Computed values

Crystal	Symmetry	Case	Theory	Remark	Theoretical band gap [eV]	experiment
CsMgAuTe2	Cmme	-	HSE06	-	2.86	-
KTe (dipotassium ditelluride)	Pbam	-2.4% (001) biaxial strain, out-of-plane dimension fixed	PBEsol	-	0.76	-
Cu2HgSiSTe2Se	Cm	under +3.6% shear between [001] and [010]	HSE06	-	1.07	-
Cs2CuPbF6	Fm-3m	same cell size and shape as Cs2AgPbF6	PBEsol	-	0.00	-
BaBi2Se4	R-3m	on the lattice of BaBi2S4	HSE12	-	1.21	-
K4PdPtS4	Cm	-	r²SCAN+D3(BJ)-ATM	-	1.18	-
CaPd2P2	P4/mmm	-	LDA	-	0.00	CaPd2P2 (ThCr2Si2 type, I4/mmm): band gap 0 eV (a metal, no gap)
M'-type yttrium orthotantalate	-	under biaxial strain of -1.5% in the (010) plane	LDA	-	3.97	YTaO4 (P2/c): optical gap 5.1 eV (at an unstated temperature, from absorption and luminescence, on a powder)
Sc3Sb2	R-3m	-	HSE06	-	0.00	-
Li3PS4	I-42m	-	evGW0@r²SCAN	-	5.07	-
HgF2 (mercury(II) fluoride)	Pnma	+2% uniaxial strain parallel to [100]	HSE06	-	2.68	-
Fe2CoGe	C2/m	-	PBEsol	doubtful: it relaxed to a cell whose proportions differ from the given one's by over 8%	0.00	-